Computed values

With LDA, we obtain for WRe3Te8 (Imm2) a density of electronic states g(E) within roughly 0.4 eV on either side of the Fermi level of 0.544 states/eV per atom.
Calculations on NbTiO4 (Cmmm) with PBE yield an E_f of -2.77 eV/atom.
Calculations on Ba3ZrHf2O9 (P4/mmm) (-3% uniaxial strain along [001]) with PET-MAD-S 1.6+D3(BJ) (machine-learned potential) yield a volume of 14.3 Å3/atom.
With MS2, we obtain for NiO (Fm-3m) (remark: not the ground state; doubtful) a volume of 9.2 Å3/atom. Experimentally, it has a volume of 9.08 Å³/atom (diffraction).
Calculations on ordered LuTa0.5Nb0.5O4 (P2) with SCAN (remark: doubtful: it includes the strain energy of another functional's geometry) yield an E_f of -3.46 eV/atom.
With GFN1-xTB (tight binding), we obtain for ordered MoS1.5Se0.5 (P-3m1) (+1.5% shear strain between [1-100] and [11-20]) an orientationally averaged effective hole mass (harmonic average) of 1.087 mₑ, a strain energy of 0.669 meV per atom and a shear stress τ of 0.770 GPa.
With PET-OMAD-S+D3(BJ) (machine-learned potential), we obtain for In2PCl (R3m) an E_f of -0.20 eV/atom.
With PBE, we obtain for CrVO4 (Cmmm) (-3% uniaxial strain along [001], other dimensions held) a net spin moment of 0.50 Bohr magnetons per atom.
With PBEsol, we obtain for IrCo2 (P-3m1) (at 5 GPa) (remark: not the ground state) a lattice constant a of 2.582 Å, a unit-cell edge length c of 6.090 Å, a density ρ of 14.65 g/cm³, an average nearest-neighbor distance ⟨dNN⟩ of 2.458 Å, a minimum first-shell distance around Ir of 2.581 Å and a first-shell Ir bond distance (max.) of 2.582 Å.
Calculations on Pb3ZrTi2O9 (P-3m1) with PBE yield an orientationally averaged effective hole mass (harmonic average) of 0.522 mₑ.
Calculations on VOSe (Cmmm) with PBE yield a density of electronic states g(E) within roughly 0.2 eV on either side of the Fermi level of 0.559 states/eV per atom, a near-EF spin polarization of 85.45 % and a largest local spin magnetic moment μ_spin of 1.557 μB.
With rigid-ion Morse (force field), we obtain for ordered ZnZr0.5Ti0.5O3 (R3) a K0 of 153 GPa.
With r2SCAN, we obtain for L21 LuAu2In a density of electronic states g(E) within roughly 0.2 eV on either side of the Fermi level of 0.394 states/eV per atom and an average Fermi velocity of 9.454 10⁵ m/s.
With PET-OMat-S (machine-learned potential), we obtain for NaLaSi4 (Pmmm) a volume of 21.6 Å3/atom.
With PBEsol, we obtain for GeSiO4 (P321) (remark: doubtful) an orientationally averaged effective hole mass (harmonic average) of 2.146 mₑ.
Calculations on MnFeCo6 (P4/mmm) (-1.6% uniaxial strain along [110]) with MEAM (force field) yield a volume of 11.2 Å3/atom.
With r2SCAN, we obtain for LaAgO2 (R-3m) (at 10 GPa) an εs of 10.0.
Calculations on LiLaTi2O6 (I-42m) (at 1.5 GPa) with PBE yield a volume of 11.4 Å3/atom.
Calculations on Sr2ZrPbO6 (Fm-3m) with PBE yield a calculated band gap Eg of 2.78 eV.
Calculations on BaPbZr2O6 (I4mm) (+1.6% biaxial strain in the (001) plane) with PBEsol yield an out-of-plane strain ε⊥ for the (001) orientation of -1.039 %.
Calculations on Sr2AgAuP2 (P-6m2) with PET-OMat-S (machine-learned potential) yield a K0 of 60 GPa.
Calculations on ellisite (Tl3AsS3) (R3m) (at 4 GPa) with PET-OMAD-S (machine-learned potential) yield a volume of 22.9 Å3/atom. In the lab, Tl3AsS3 (R3m) at ambient pressure shows a volume of 26.41 Å³/atom (diffraction).
Calculations on WAl4 (Cm) (-1% biaxial strain in the (010) plane) with PBE yield a lattice constant a of 5.226 Å, a cell length b of 17.92 Å, a unit-cell edge length c of 5.190 Å, a density ρ of 6.073 g/cm³, an average nearest-neighbor distance ⟨dNN⟩ of 2.616 Å and a minimum first-shell distance around W of 2.541 Å. In the lab, unstrained WAl4 (Cm) shows a density of 6.04 g/cm³ (X-ray).
With PET-OMat-S (machine-learned potential), we obtain for ordered Zr0.5Hf0.5O2 (P-4m2) (-1% biaxial strain in the (001) plane) (remark: without LO-TO splitting) a highest Γ-point phonon frequency of 661 cm^-1.
With PBEsol, we obtain for HfWTi2Si4 (Pm) (-1% uniaxial strain along [010]) a calculated band gap Eg of 0.00 eV.
Calculations on In2Al4N3As3 (Cm) with MACE-MPA-0 (machine-learned potential) yield a G_VRH of 35.41 GPa, a Young's modulus (Voigt–Reuss–Hill average) of 94.40 GPa, a Hill-averaged Poisson ratio of 0.333, a speed of sound (longitudinal, polycrystalline) of 5.486 km/s, a transverse wave speed cT in a polycrystalline solid of 2.745 km/s and a θD from the mean sound velocity of 351.1 K.
Calculations on CdZn2S3 (P3m1) (-2.4% biaxial strain in the (0001) plane) with PBEsol yield a calculated Eg^dir of 1.219 eV.
Calculations on Tl3VSe4 (I-43m) with PBE yield a volume of 30.9 Å3/atom.
With LDA, we obtain for WN (Fm-3m) a density of electronic states g(E) within roughly 0.2 eV on either side of the Fermi level of 0.607 states/eV per atom and an energy relative to the WC-type phase of 389.0 meV per atom.
Calculations on YRh2Si2 (I4/mmm) (at 2 GPa) with r2SCAN (remark: without LO-TO splitting) yield a highest Γ-point phonon frequency of 457 cm^-1.
With SevenNet-l3i5 (machine-learned potential), we obtain for AuSbO2 (P4mm) (remark: doubtful: the cell is unstable against strain in DFT) an elastic modulus C11 of 65.16 GPa, an elastic modulus C12 of 76.97 GPa, an elastic modulus C13 of 36.12 GPa, an elastic modulus C33 of 104.3 GPa and an elastic modulus C44 of -45.45 GPa.
With PBE, we obtain for ordered W0.125Mo0.875N (Cm) (-3% biaxial strain in the (010) plane) a volume of 9.8 Å3/atom.